Computed values

Task: estimate the vdW-DF2 result for Cu2CrSiSe4 in Pmn21, No. 31 (+2.4% biaxial strain in the (100) plane).
Answer: calculated band gap 0.00 eV

Task: estimate the evGW0@r2SCAN result for MnRh2S4 in Fd-3m, No. 227.
Answer: calculated band gap 1.40 eV

Task: estimate the r2SCAN result for Sc3Cd2In in P4/mmm.
Answer: calculated band gap 0.00 eV

Task: estimate the HSE06 result for InPSTe2 in Imm2, No. 44 (at 0.5 GPa).
Answer: calculated band gap 0.00 eV

Task: estimate the HSE06 result for ZrNb3Co in R3m, No. 160.
Answer: calculated band gap 0.00 eV

Q: What does HSE06 give for YGaF6 in Fm-3m, No. 225?
A: The calculated band gap is 8.97 eV.

Task: estimate the SOGGA result for Mg5PrY2 in I4/mmm, No. 139.
Answer: calculated band gap 0.00 eV

Q: What does r2SCAN give for Ag5Te2Se in C2/c, No. 15 (+2.4% biaxial strain in the (001) plane, other dimensions held)?
A: The calculated band gap is 0.00 eV.

Task: estimate the r2SCAN+D3(BJ)-ATM result for PdAl2 in Fm-3m (at 4 GPa).
Answer: calculated band gap 0.00 eV

Task: estimate the HSE12s+SOC result for IrPtNi2Al4 in I4mm, No. 107 (-1.5% uniaxial strain along [110]).
Answer: calculated band gap 0.00 eV

In the lab, unstrained LaIrAs (I41md) shows a band gap of 0 eV (a metal, no gap).
Q: What does LAK give for LaIrAs in I41md (-4.5% uniaxial strain along [100])?
A: The calculated band gap is 0.00 eV.

Q: What does HSE06 give for LaPtSbO6 in P312?
A: The calculated band gap is 4.21 eV.

Q: What does WC give for Co3GeSi in Cmcm, No. 63 (-2.4% biaxial strain in the (001) plane, other dimensions held)?
A: The calculated band gap is 0.00 eV.

Q: What does r2SCAN give for terbium oxysulfide (Tb2O2S) in I4/mmm, No. 139?
A: The calculated band gap is 0.31 eV.

Q: What does GW (G₀W₀@r2SCAN) give for Cd5HgS3TeSe2 in Cm, No. 8 (-1.6% biaxial strain in the (001) plane)?
A: The calculated band gap is 1.07 eV.

Q: What does HSE06 give for Sr2Ca2Sb2S in I4/mmm, No. 139 (on the lattice of Sr2Ca2Sb2Se)?
A: The calculated band gap is 1.35 eV.

Task: estimate the HSE06 result for Mg4Zn4S7Se in P3m1, No. 156.
Answer: calculated band gap 3.13 eV

Task: estimate the PBEsol+SOC result for Sc3Co2Al4 in P-6, No. 174 (spins ferromagnetic).
Answer: calculated band gap 0.00 eV

Q: What does HSE06 give for LuNiC2 in P4/nmm (on the lattice of ScNiC2)?
A: The calculated band gap is 0.00 eV.

Task: estimate the mTASK result for Sr2TaNbN2O4 in P4cc, No. 103 (at 7.5 GPa).
Answer: calculated band gap 2.11 eV

Experimentally, BaSnO3 (cubic perovskite, Pm-3m) has a band gap of 2.99 eV (single crystal, 300 K, optical absorption).
Q: What does DD-RSH-CAM give for BaSnO3 in R-3?
A: The calculated band gap is 5.75 eV.

Q: What does N12 give for KIn3P2Te2 in P-4m2, No. 115?
A: The calculated band gap is 0.28 eV.

Task: estimate the rev-vdW-DF2 result for indium selenide bromide (InSeBr) in P3m1, No. 156.
Answer: calculated band gap 1.42 eV

Q: What does HSE06+D3(BJ) give for InAlSb2 in P63mc (on the lattice of GaAlSb2)?
A: The calculated band gap is 0.00 eV.

Q: What does PBEsol give for SrAuAl2Ge in I4mm, No. 107?
A: The calculated band gap is 0.00 eV.

Q: What does r2SCANh give for Al4GeO4 in Cmc21, No. 36?
A: The calculated band gap is 3.60 eV.

Task: estimate the HSE06 result for HfZr3S6Se2 in R-3m, No. 166.
Answer: calculated band gap 0.95 eV

Task: estimate the evGW0@r2SCAN result for InGa5BN7 in R3m, No. 160.
Answer: calculated band gap 1.71 eV

Task: estimate the HSE06 result for Pd3Cd in Pm-3m, No. 221 (on the lattice of Pd3In).
Answer: calculated band gap 0.00 eV

Q: What does M06-SX give for Cd2GeSe4 in Ama2, No. 40?
A: The calculated band gap is 0.34 eV.

Q: What does vdW-DF2 give for Sr2AgZn2Sb3 in P63/mmc (at 0.5 GPa)?
A: The calculated band gap is 0.00 eV.

Q: What does r2SCAN give for Cd2Fe3Ge in R-3m?
A: The calculated band gap is 0.00 eV.